Computed values

[LDA] TiIrO4 (P21/c), -1.5% uniaxial strain along [001]: computed bandgap = 0.00 eV
[PBEsol] KAsF₆ (R-3, rhombohedral) (remark: without LO-TO splitting): ω_max(Γ) = 664 cm⁻¹; vs observed: highest zone-centre phonon 703 cm⁻¹ (powder, infrared absorption)
[vdW-DF-cx] Co₃In₂ (P-3m1, trigonal) (remark: not the ground state): magnetic moment per atom = 0.69 μB/atom
[HSE06] InCrBr₃ (P2₁/c, monoclinic), -1.5% biaxial strain in the (001) plane: computed bandgap = 2.33 eV
[GFN1-xTB (tight binding)] In₃GaN₄ (P3m1, trigonal), +1% biaxial strain in the (0001) plane: volume = 16.3 Å³/atom
[PBEsol] beta-Si3N4 (P63/m), at 5 GPa: volumetric strain = -1.965 %
[PBE] Hf₃ZrO₈ (P-4m2, tetragonal), -1% biaxial strain in the (100) plane: total energy per atom referenced to zero strain = 2.091 meV per atom, average of the two in-plane principal stresses (tension taken as positive) = -2.779 GPa
[PBEsol] Sr2HfMnO6 (P4/mmm), +2.4% biaxial strain in the (001) plane, other dimensions held (remark: not the ground state): mean distance to the closest neighbouring atom = 2.116 Å, shortest bond length from Hf to its first coordination sphere = 2.042 Å, distance from hafnium to the furthest atom in its first coordination sphere = 2.064 Å